Calculated properties

When Ra₂ZnWO₆ (space group Fm-3m) is calculated with PET-MAD-S 1.6 (machine-learned potential), the longitudinal sound velocity vl (polycrystalline) is 4.134 km/s, the isotropic aggregate VS is 2.308 km/s and the θD from elastic constants is 315.4 K.
We ran r²SCAN on MgY₂GeO₆ (space group R-3) and found that its formation energy from the elements is -3.2 eV/atom.
We ran GGA-PBEsol on ordered Cd₀.₂₅Hg₀.₂₅Zn₀.₅Te (space group P3m1) and found that its volume per atom is 31 A^3/atom.
When WRe₂O₈ (space group P-3m1) is calculated with GGA-PBEsol, the density of electronic states g(E) within roughly 0.4 eV on either side of the Fermi level is 0.334 states/eV per atom.
When MgCd2Sn (space group P4/mmm) (on the lattice of MgAg2Sn) is calculated with HSE (remark: without LO-TO splitting), the maximum zone-center phonon frequency (no LO-TO splitting) is 231 1/cm.
We ran HSE on Al2PSb (space group P3m1) (at 1 GPa) and found that its calculated min. direct gap is 0.969 eV.
When Mn3PdC (space group Pm-3m) is calculated with r²SCAN (remark: not the ground state), the net magnetic moment μ is 2.3 μB per atom.
Experiment gives unstrained Li2O (Fm-3m) an optical gap of 6.6 eV (optical absorption). We ran HSE on Li₂O (space group Pnma) (+0.8% uniaxial deformation along [100]) and found that its calculated VBM–CBM gap is 7.5 eV.